First-principles data

vdW-DF2 gives δ′-NbN in P63/mmc a volume of 11.5 Å³ per atom. In the lab, it shows a volume of 10.55 Å³/atom (diffraction).
DFT (PBEsol) predicts that hexagonal Ag2InSn in P-6m2, hexagonal (-1.5% [0001] uniaxial strain) (remark: doubtful) has a mean Fermi velocity of 9.432 10⁵ m/s.